First-principles data

Within r2SCAN, cubic Cu2BeO4 (Fd-3m) is found to have a formation enthalpy of -1.19 eV/atom.
monoclinic Zr2TiO6 (P2_1/c) was studied in r2SCAN, where its formation enthalpy equals -3.58 eV/atom.
SrFeF5 (C2/c) was studied in r2SCAN, where its net magnetic moment μ equals 0.00 μB per atom.
Within r2SCAN, Co6CuP4 (P-6m2) is found to have a net magnetic moment μ of 0.00 μB per atom.
Within r2SCAN, cubic CdCo3S4 (P-43m) is found to have a G-modulus of 27 GPa and an E-modulus of 72 GPa.
Within r2SCAN, triclinic BeSi3O (P1) is found to have a formation enthalpy of -0.89 eV/atom.
Within r²SCAN+U, hexagonal TiTaO3 (P-62m) is found to have a volume of 24.6 A^3/atom.
SnMoO4 (P213) was studied in r²SCAN+rVV10, where its calculated E_gap equals 3.10 eV.
Within r²SCAN+rVV10, trigonal Mn2SBr2 (P-3m1) is found to have a formation enthalpy of -1.16 eV/atom.
When TaIr (Pmma) is measured, the volume is 15.47 Å³/atom (diffraction). Within r²SCAN+rVV10, TaIr (Pmma) is found to have a volume of 15.7 A^3/atom.
Within r2SCAN, monoclinic Zr4Sb2O13 (Cc) (spin-paired calculation) is found to have a volume of 11.8 A^3/atom.
hexagonal Ta2BeC (P6_3/mmc) was studied in r2SCAN, where its formation enthalpy equals -0.34 eV/atom.
trigonal ZnGa2HfS6 (P-31m) was studied in r²SCAN+rVV10, where its calculated minimum direct energy gap equals 1.40 eV.
Within r2SCAN, a (10-10)-oriented surface of hexagonal Ni3AlSi2 (P6/mmm) (spin-paired calculation) is found to have a surface energy γ of 1.83 J m⁻².
triclinic Be4Si2BPN8 (P1) was studied in r2SCAN, where its volumetric mass density equals 3.27 g cm⁻³, its energy above the convex hull of competing phases equals 53 meV/atom and its E_coh equals 5.78 eV/atom.
Within r2SCAN, tetragonal Ca2RuIn (P4/mmm) is found to have a formation enthalpy of -0.01 eV/atom.